Task: estimate the PET-OMAD-S (machine-learned potential) result for ordered Cd₀.₇₅Zn₀.₂₅Te in P3m1, #156 (remark: without LO-TO splitting).
Answer: maximum zone-center phonon frequency (no LO-TO splitting) 181 cm-1

Q: What does PET-OMat-S (machine-learned potential) give for GeSi₄Sn in Imm2, #44 (-1.5% equibiaxial strain in (001))?
A: The volume is 22.8 Å3/atom.

Q: What does r2SCAN+SOC give for Si₅WZr₄ in R3̄m, #166 (at a pressure of 6 GPa)?
A: The D(E) averaged from about 0.2 eV below to about 0.2 eV above EF is 0.293 states/eV per atom.

Q: What does rev-vdW-DF2 give for C₂Ge₂Si₃Ta in P3m1, #156?
A: The D(E) averaged from about 0.4 eV below to about 0.4 eV above EF is 0.380 states/eV per atom.

Task: estimate the SevenNet-l3i5 (machine-learned potential) result for MoSn₂ in P6₂22, #180 (+1.6% equibiaxial strain in (0001)) (remark: doubtful: it relaxed to a cell whose proportions differ from the given one's by over 8%).
Answer: volume 20.4 Å3/atom

Task: estimate the GGA-PBEsol result for BaO₆PbZr₂ in Amm2, #38.
Answer: crystal density 7.106 g cm⁻³, mean distance to the closest neighbouring atom 2.161 angstrom, lattice constant a 8.317 angstrom, b 5.881 angstrom, cell parameter along the c axis 5.952 angstrom and average Zr-site bond length (6 nearest neighbors) 2.094 angstrom

Task: estimate the r²SCAN result for CsCl-type TlI in Pm-3m.
Answer: E_form -0.85 eV atom⁻¹
As measured, TlI (Cmcm) has a formation enthalpy of -0.642 eV/atom (single crystal, 298 K).

Task: estimate the PET-OMat-S (machine-learned potential) result for MgS₃ in P4̄2₁m, #113 (remark: doubtful: it relaxed to a cell whose proportions differ from the given one's by over 8%).
Answer: softest optical mode frequency at q = 0 (negative if unstable) 71.53 cm-1

Q: What does GGA-PBEsol give for Mo2Si5C7 in R3m (at 2 GPa)?
A: The D(E) averaged from about 0.4 eV below to about 0.4 eV above EF is 0.267 states/eV per atom.

Q: What does HSE06@PBE give for 10H-CSi in P3m1, #156?
A: The calculated min. direct gap is 4.191 eV.
Experimentally, CSi (cubic, F-43m) has a smallest direct gap of 6.0 eV (300 K).

Q: What does GGA-PBE give for Cs2PtAuF6 in Fm-3m?
A: The crystal density is 6.529 g cm⁻³, the mean distance to the closest neighbouring atom is 2.349 angstrom, the lattice constant a is 9.226 angstrom and the average Pt-site bond length (6 nearest neighbors) is 2.055 angstrom.

Q: What does PW91+U give for LaFeO3 in P3m1 (on the lattice of LaScO3)?
A: The hole eff. mass (directional harmonic avg.) is 1.721 m0 and the maximum spin magnetic moment on a single atom is 4.251 μB.
Experimentally, unstrained LaFeO3 (orthorhombic perovskite, Pnma) has an ordered moment of 4.6 μB (for Fe).